Calculated properties

## Hf2ZrS4Se2 in C2/m, neutral selenium-site vacancy, 27-atom cell, from the pure elements
PET-OMat-S+D3(BJ) (machine-learned potential) results
energy of formation: 3.01 eV

## (110) LiIrGa2 surface in Fm-3m, 4.3 Å film
PBEsol results
electron work function: 3.83 eV

## alpha-KHF2, oxygen incorporated on the fluorine sublattice, 1 in 16
vdW-DF results
computed largest gap near E_F: 5.407 eV
computed ε(lowest unoccupied) − ε(highest occupied): 0.923 eV

## chalcopyrite AgInSe2 in I-42d
r²SCAN results
V/N: 28.1 Å3/atom
expt.: volume 27.27 Å³/atom (diffraction)

## (010) Pb3GeSn2 surface in Imm2, 7.0 Å film
PBEsol+D3(BJ) results
remark: doubtful: it includes the strain energy of another functional's geometry
γ_surf: 0.70 J m⁻²

## NbW3S4Se4 in Cm, sheet, 2 layers
r²SCAN+D3(BJ) results
electron work function: 5.70 eV

## SiCO4, (010) film, about 8 Å thick (on the ordered crystal's own axes), with Te for the outermost O
PBE results
computed energy gap: 1.58 eV

## (11-20) Y2CH2 surface in P-3m1, 7.3 Å film
PBE results
electron affinity (EA): 2.26 eV

## (100) Si3GeSn2 surface in Imm2, 6.1 Å film, hydrogen-capped
PBEsol results
excess energy per unit surface area vs. the bulk and free H2 molecules: 0.213 J m⁻²

## Na3LiB4O8 in P1
HSE06 results
computed energy gap: 6.14 eV

## L12 FeCu3 in Pm-3m
PBE results
remark: not the ground state; doubtful
density of electronic states g(E) within roughly 0.4 eV on either side of the Fermi level: 1.152 states/eV per atom
degree of spin polarisation around E_F: -78.23 %

## Fe3Co2Pt in P4/mmm
r²SCAN results
density of electronic states g(E) within roughly 0.2 eV on either side of the Fermi level: 0.480 states/eV per atom
degree of spin polarisation around E_F: -46.12 %
largest local magnetic moment (spin contribution): 3.163 Bohr magnetons

## In2PN in P-4m2, neutral indium-site vacancy, 32-atom cell, from the pure elements
r²SCAN results
remark: doubtful: it includes the strain energy of another functional's geometry
energy of formation: 3.98 eV

## WS2 in P63/mmc, sheet, 1 layer
PBE results
remark: doubtful: it includes the strain energy of another functional's geometry
heat of formation: -0.90 eV atom⁻¹

## (010) PtPdSe2S2 surface in P21/c, 5.6 Å film
r²SCAN results
VBM depth below vacuum: 5.24 eV

## HfSiO4 in F-43m
PBE results
V/N: 23.3 Å3/atom
expt.: HfSiO4 (I41/amd): volume 10.73 Å³/atom (diffraction)

## In3GaP4 in Cm, (010) surface, 8.1 Å film
PBEsol results
VBM depth below vacuum: 5.41 eV

## (110) Heusler Co2MnGa surface in Fm-3m, 4.0 Å film
PBEsol results
density of electronic states g(E) within roughly 0.2 eV on either side of the Fermi level: 1.266 states/eV per atom
degree of spin polarisation around E_F: -26.36 %
largest local magnetic moment (spin contribution): 3.062 Bohr magnetons

## Ba3SrAl2Nb2O12 in I4mm
r²SCAN results
heat of formation: -3.18 eV atom⁻¹

## (10-10) hexagonal-diamond Ge surface in P63/mmc, 10.4 Å film, hydrogen-capped
PBEsol results
distance between the slab's top and bottom atomic planes, not counting H: 7.988 Å
closest contact distance among atoms other than hydrogen: 2.445 Å

## YRh5 in P6/mmm
SevenNet-l3i5 (machine-learned potential) results
V/N: 17.2 Å3/atom
expt.: volume 16.38 Å³/atom (diffraction)

## Sc4GeTe7 in P-3m1, I substituting for Te (site 4 of 4), 1 in 21
r²SCAN+rVV10 results
substitutional energy: 0.77 eV

## ZrAg5Sn2 in Pmm2
r²SCAN results
density of electronic states g(E) within roughly 0.4 eV on either side of the Fermi level: 0.389 states/eV per atom

## W2Mo2S5Se3 in P3m1, neutral tungsten-site vacancy (next to 6 S), 48-atom cell
optB86b-vdW results
remark: doubtful
net spin magnetic moment per cell: 0.078 Bohr magnetons